First-principles data

NbTaY$_{2}$Se$_{8}$ [C2, monoclinic] / HSE06 / theoretical band gap: 0.42 eV
1T-SnSe2 [P-3m1], at 1 GPa / HSE06+D3(BJ) / theoretical minimum direct band gap: 1.835 eV; vs lab value: SnSe2 (P-3m1) at ambient pressure: smallest direct gap 1.62 eV (optical measurement)
BiOsBa$_{2}$O$_{6}$ [R-3, rhombohedral] / AM05 (remark: not the ground state) / V/N: 15.3 Å³ per atom
TaFePtPd [I-4m2], -2% biaxial strain in the (001) plane / PBEsol / V/N: 14.1 Å³ per atom
NbTi$_{3}$C$_{2}$N$_{2}$ [P4mm, tetragonal] / PET-OMAD-S (machine-learned potential) (remark: without LO-TO splitting) / top zone-centre optical mode: 664 cm^-1
AlAg$_{4}$ [Immm, orthorhombic], at 10 GPa / r2SCAN / lowest zone-centre optic mode frequency (negative when imaginary): 68.56 cm^-1
In$_{7}$As$_{2}$Sb$_{5}$ [R3m, rhombohedral] / HISS+SOC / theoretical band gap: 0.00 eV
rocksaline MoMgN$_{2}$, +1% uniaxial strain along [0001] / PET-OMAD-S (machine-learned potential) / ΔE vs. the undeformed cell: 1.404 meV per atom / applied uniaxial stress (σ > 0 for tension): 4.705 GPa
GaVO4 [Fd-3m] / PET-MAD-S 1.6 (machine-learned potential) / incompressibility: 196 GPa
ZrPtCoAl [F-43m] / PET-OMat-S (machine-learned potential) (remark: not the ground state) / V/N: 15.8 Å³ per atom
SnGaCu$_{2}$Sr [Imm2, orthorhombic] / r2SCAN / V/N: 20.4 Å³ per atom
RhRbF$_{6}$ [R-3m, rhombohedral] / HSEsol / maximum atom-resolved spin moment: 1.177 μB
AlHBr [Immm, orthorhombic] / r2SCAN (remark: doubtful: it relaxed to a cell whose proportions differ from the given one's by over 8%) / lowest zone-centre optic mode frequency (negative when imaginary): -146.9 cm^-1 / average high-frequency dielectric constant: 4.661 / directionally averaged long-wavelength refractive index: 2.159
L12 Mn$_{3}$Ge [Pm-3m, cubic] / WC / net magnetic moment μ: 1.75 μB/atom; vs lab value: Mn3Ge (D0_22, I4/mmm): saturation moment per atom 0.23 μB (298 K, composition Mn3.4Ge)
TaZnN$_{2}$ [I4$_{1}$/amd, tetragonal], on the lattice of MgTaN2 / r²SCAN+SOC / theoretical band gap: 0.00 eV
CsBi2F7 [Cmmm] / HSE06 / theoretical band gap: 4.88 eV
CoGe2 [Fm-3m], on the lattice of CoSi2 / r2SCAN / mean nearest-neighbour distance: 2.301 Å / average distance from the Ge site to its 4 nearest neighbors: 2.301 Å
ZnS [P3m1, trigonal] / HSE06 / V/N: 20.0 Å³ per atom; vs lab value: ZnS (4-layer polytype, P63mc): volume 19.81 Å³/atom (diffraction)
MoHfC [Fmmm, orthorhombic] / HSE06 / V/N: 12.9 Å³ per atom
SrRa$_{3}$O$_{4}$ [Cmmm, orthorhombic] / r2SCAN / V/N: 21.9 Å³ per atom
Ga$_{2}$In$_{3}$P$_{3}$As$_{2}$ [Imm2, orthorhombic], -1% biaxial strain in the (001) plane / HSE06 / V/N: 24.3 Å³ per atom
PtRbO$_{6}$Cl [P312, trigonal] / HSE06 / theoretical band gap: 3.50 eV
CsGeTlCl$_{6}$ [P312, trigonal] / r²SCAN+SOC / V/N: 35.5 Å³ per atom
BaSrCdAs2 [Cmc21], -1% biaxial strain in the (001) plane / PBEsol (remark: without LO-TO splitting) / top zone-centre optical mode: 183 cm^-1